First-principles data

crystal & symmetry & experiment & theory & V/N [Å³/atom] \\
\hline
ilmenite-type O₃SnTi & R3̄ & - & DFT (r2SCAN) & 16.1 \\
Pb5Bi2S8 & P-3m1 & - & r2SCAN+rVV10 & 26.1 \\
Dy4Se7 & Pban & - & DFT (r2SCAN) & 23.9 \\
C14 HoOs₂ & - & - & DFT (r2SCAN) & 17.6 \\
AlO₆Sc₃ & R3̄ & - & hybrid DFT (HSE06) & 10.9 \\
O₂SrZn & Pnma & volume = 13.90 Å³/atom (diffraction) & PBE0 & 13.8 \\
mullite-type Bi₂Ga₄O₉ & - & volume = 11.97 Å³/atom (293 K, diffraction) & DFT (r2SCAN) & 13.1 \\
Ag2ZnSnSeS3 & Cm & - & DFT (r2SCAN) & 23.7 \\
Au₂GeSe₄Sr & I222 & - & r2SCAN+rVV10 & 26.4 \\
cubic LiSbZn & - & - & DFT (r2SCAN) & 21.3 \\
Ac₃Cu & Cmcm & - & DFT (r2SCAN) & 36.6 \\
Ag₃AuIn & Pnma & - & DFT (r2SCAN) & 18.3 \\
SmNiGa2 & Cmmm & - & DFT (r2SCAN) & 18.4 \\
Pt31RhS32 & Immm & - & DFT (r2SCAN) & 18.7 \\
Ag8Hg8FeSb7Se16 & P1 & - & r2SCAN+rVV10 & 25.2 \\
AsPtSc₂ & P2₁/m & - & DFT (r2SCAN) & 19.1 \\
AlPt₂Zn & P4/mmm & - & DFT (r2SCAN) & 14.3 \\
Sr3OTe2 & C2/c & - & DFT (r2SCAN) & 32.1 \\
Ga₂O₇Si₂ & C2/m & - & DFT (r2SCAN) & 10.4 \\
Bi₂ClIS₂ & Pmm2 & - & r2SCAN+D4 & 31.9 \\
AuIn₂Mg₄ & I4/mmm & - & r2SCAN+rVV10 & 21.1 \\
AlGa₂Ge₅Ti₄ & I4̄m2 & - & DFT-PBEsol & 15.6 \\
O₃TiV & R3̄ & - & r2SCAN+U & 10.5 \\
H₆Na₂O₆Sn & R3̄ & - & r2SCAN+rVV10 & 9.2 \\